Simulation summary

Sb₂Te₃, sheet by WC → calculated VBM–CBM gap 0.70 eV
ordered W₀.₅Mo₀.₅S₂ (space group Pmma), at p = 4 GPa by GW (G₀W₀@PBE) → calculated smallest direct gap 1.663 eV [experiment: W0.5Mo0.5S2 (alloy, P63/mmc) at ambient pressure: smallest direct gap = 1.92 eV (80 K, reflectance)]
BaAl₂ZrO₆ (space group P2₁/m) by HSE03 → calculated VBM–CBM gap 3.49 eV
ordered YNi₄Ga₀.₅Al₀.₅ (space group Cmmm) by GGA-PBEsol → cell volume per atom 13.6 Å3/atom
CaZnSeTe (space group P3m1) by GLLB-SC (remark: doubtful) → harmonic average of the effective mass of holes over crystal directions 0.309 m_0
Sn₂HfRuO₆ (space group C2/m) by GGA-PBE → ρ 7.737 g/cm³, mean nearest-neighbour distance 2.103 Å, cell length a 9.758 Å, unit-cell parameter b 5.688 Å, unit-cell edge length c 5.831 Å, β angle of the conventional unit cell 125.6 degrees
GaAl2NP2 (space group P3m1) by PET-MAD-S 1.6+D3(BJ) (machine-learned potential) → lowest optical phonon frequency at Γ (imaginary shown as negative) 92.05 cm⁻¹
alpha-CsPbBr₃, -1.5% biaxial strain parallel to (111) by HSE06@PBE → calculated VBM–CBM gap 1.86 eV
rock-salt VH (space group Fm-3m) by MACE-MPA-0 (machine-learned potential) (remark: without LO-TO splitting) → top zone-centre optical mode 953 cm⁻¹
ordered Cd₀.₅Zn₀.₅O (space group P-4m2) by GGA-PBEsol → arithmetic mean of the Voigt and Reuss shear moduli 24.74 GPa, VRH Young's modulus 69.57 GPa, C11 170.3 GPa, C12 78.55 GPa, C13 116.4 GPa, C33 148.8 GPa
Ga₂AlN₃ (space group P-3m1), at p = 8 GPa by WC → calculated VBM–CBM gap 1.81 eV [experiment: Ga2AlN3 (alloy, P63mc): band gap = 4.09 eV (film, photoluminescence peak)]
Fe₇Co (space group Pmmm) by GGA-PBE (remark: doubtful) → cell length a 2.437 Å, unit-cell parameter b 3.626 Å, unit-cell edge length c 9.757 Å, ρ 8.666 g/cm³, mean nearest-neighbour distance 2.423 Å
ScInGeS (space group P3m1) by PBE+D3(BJ) → electronic density of states near the Fermi level (within about 0.2 eV) 0.211 states/eV per atom, Fermi velocity averaged over the Fermi surface 2.773 10⁵ m/s, arithmetic mean of the Voigt and Reuss shear moduli 20.75 GPa, VRH Young's modulus 55.01 GPa, C11 84.53 GPa, C12 55.39 GPa
Hf₂ZrSiSe₈ (space group Amm2), at p = 1.5 GPa by PBE+D3(BJ) → distance from hafnium to the furthest atom in its first coordination sphere 2.757 Å, relative volume change -4.312 %
wurtzite GaN (space group P6₃mc) by PW91 → cell volume per atom 12.1 Å3/atom [experiment: volume = 11.52 Å³/atom (diffraction)]
Cd5HgZn2Se8 (space group P3m1), -1% uniaxial strain along [0001] by SevenNet-l3i5+D3(BJ) (machine-learned potential) → ΔE vs. the undeformed cell 0.485 meV/atom, longitudinal stress in uniaxial tension (+) or compression (−) -0.566 GPa
hexagonal MnNiGe, -3% biaxial strain in (0001), no Poisson relaxation by SevenNet-l3i5 (machine-learned potential) → ΔE vs. the undeformed cell 34.06 meV/atom, mean in-plane stress (negative in compression) -16.43 GPa
Na₂ZrWS₄ (space group P-6m2), +1.5% biaxial strain parallel to (11-20) by PET-OMAD-S (machine-learned potential) → cell volume per atom 18.5 Å3/atom
Zr₂CN (space group P4/mmm), +3% biaxial strain parallel to (100) by PET-MAD-S 1.6 (machine-learned potential) → cell volume per atom 13.2 Å3/atom
Nb2O5 (space group P2/m), -3% uniaxial strain along [010] by GGA-PBE → cell volume per atom 14.0 Å3/atom [experiment: unstrained Nb2O5 (C2/c): volume = 11.91 Å³/atom (diffraction)]
ordered Ga₀.₈₇₅Al₀.₁₂₅P₀.₃₇₅As₀.₆₂₅ (space group Pm), +1% biaxial strain parallel to (001) by GGA-PBEsol → distance from aluminum to the furthest atom in its first coordination sphere 2.456 Å, ε⊥ (normal to the (001) plane) -0.462 %
alpha-quartz SiO₂ (space group P3₂21), uniaxially strained by +1.2% along [0001] by GGA-PBEsol → cell length a 4.951 Å, unit-cell edge length c 5.518 Å, ρ 2.555 g/cm³, mean nearest-neighbour distance 1.621 Å, distance from silicon to the closest atom in its first coordination shell 1.621 Å, distance from silicon to the furthest atom in its first coordination sphere 1.625 Å [experiment: unstrained SiO2 (quartz (low, below 573 C), P3121): a = 4.913, c = 5.404 Å; unstrained SiO2 (α-quartz, P3121): density = 2.648 g/cm³]
β-NiS by r²SCAN → E_f -0.47 eV per atom [experiment: formation enthalpy = -82 kJ/mol (millerite, 298.15 K)]
Na₂Mg₂CO (space group R3m) by r²SCAN (remark: doubtful: it includes the strain energy of another functional's geometry) → E_f -0.32 eV per atom